Computed values

gold bismuth oxide (AuBiO2) (P4mm) was studied in PBE+D3(BJ), where its DOS at the Fermi level equals 0.279 states/eV per atom and its average band velocity magnitude at EF equals 6.224 10⁵ m/s.
cesium sodium manganese fluoride (CsNa3Mn2F12) (P-4m2) was studied in PBE+U, where its a-axis length equals 5.871 Å and its length of lattice vector c equals 8.151 Å.
indium sodium selenide (InNaSe) (P4/mmm) was studied in LDA, where its formation energy per atom equals -0.4 eV/atom.
BiAgSeTe (R3m) was studied in PBE+D3(BJ), where its average volume per atom equals 26 A^3/atom.
Within PBEsol, Ga2AlPAs2 (I-4m2) is found to have an elastic modulus C13 of 54.23 GPa, an elastic modulus C33 of 117.0 GPa, an elastic modulus C44 of 56.33 GPa, a polycrystalline Poisson's ratio ν (Hill average) of 0.252, a HV (empirical estimate) of 6.735 GPa and a polycrystalline longitudinal sound velocity of 5.533 km/s.
CrNbO4 (chromium niobate) (Cmmm) (+1.5% strain applied along the [010] axis) was studied in PBE, where its net magnetic moment μ equals 0.5 μB per atom.
In experiments on NaAg2 (Fd-3m), the Debye temperature is 233 K (polycrystal, calorimetric, low-temperature heat capacity). Within LDA, NaAg2 (Fd-3m) is found to have a polycrystalline Poisson's ratio ν (Hill average) of 0.295, a polycrystalline longitudinal sound velocity of 4.015 km/s, an aggregate shear-wave velocity VS of 2.167 km/s and a Debye temperature derived from elastic moduli of 267.9 K.
manganese copper antimonide (MnCu7Sb4) (Amm2) (+2% strain applied along the [001] axis) was studied in PBE, where its net magnetic moment μ equals 0.3 μB per atom.